Calculated properties

crystal & space group & system & experiment & theory & remark & formation energy from the elements [eV per atom] \\
\hline
2H-silicon carbide & P63mc & - & SiC (phase not stated): formation enthalpy = -65.3 kJ/mol (298 K, marked uncertain) & BLYP+D3 & doubtful: it includes the strain energy of another functional's geometry & -0.29 \\
HfZrTiNi3Sn3 & Cm & - & - & r²SCAN+rVV10 & doubtful: it includes the strain energy of another functional's geometry & -0.68 \\
InSc2N3 & Immm & - & - & PBEsol & - & -1.30 \\
rock-salt barium sulfide & - & - & formation enthalpy = -459 kJ/mol (298 K, thermochemical tables) & PBEsol & - & -2.14 \\
Al2In2BP5 & Cm & - & - & SevenNet-0 (machine-learned potential) & - & -0.28 \\
ScGa2AlN4 & Cm & - & - & SevenNet-l3i5 (machine-learned potential) & - & -0.79 \\
Ni3PdGe2Si2 & Pm & - & - & PBEsol & - & -0.47 \\
In3Se2S & Cm & - & - & PET-MAD-S 1.6+D3(BJ) (machine-learned potential) & - & -0.70 \\
V2MnFe & P4/mmm & - & - & optB88-vdW & doubtful: it includes the strain energy of another functional's geometry & -0.24 \\
WGeSi & I4mm & - & - & rev-vdW-DF2 & - & -0.01 \\
WMoTe4 & Cm & 2D sheet, 1 layer & - & PBE+D3(BJ) & - & -0.03 \\
Bi2Sb2SeSTe4 & Cm & - & - & PBE+D3 & - & -0.25 \\
CsAuO & I4/mmm & - & - & PBEsol & - & -0.85 \\
K2AgTaS4 & Fddd & - & - & PET-OMat-S (machine-learned potential) & - & -1.05 \\
HfZr5N6 & C2/m & - & - & PBE & doubtful: it includes the strain energy of another functional's geometry & -1.75 \\
CuPt-ordered In2PAs & - & - & - & PBE & doubtful: it includes the strain energy of another functional's geometry & -0.24 \\
Sn3SeTe2 & C2/m & - & - & TPSS & doubtful: it includes the strain energy of another functional's geometry & -0.37 \\
Mg2Hg2ZnTe5 & Cm & - & - & PBEsol & - & -0.45 \\
HfSnSi2O8 & Immm & - & - & MACE-MPA-0+D3(BJ) (machine-learned potential) & - & -2.74 \\
Zn5S4Te & I-4m2 & - & - & PBE & - & -0.70 \\
zinc germanium nitride & R3m & - & - & PBE & doubtful: it includes the strain energy of another functional's geometry & 0.03 \\
LaYTa2O8 & P1 & - & - & r2SCAN & doubtful: it includes the strain energy of another functional's geometry & -3.47 \\
Ni2GeSi & P21 & - & - & PBEsol & - & -0.35 \\
Cd2Hg4S3Te3 & P3m1 & - & - & PBEsol & - & -0.25 \\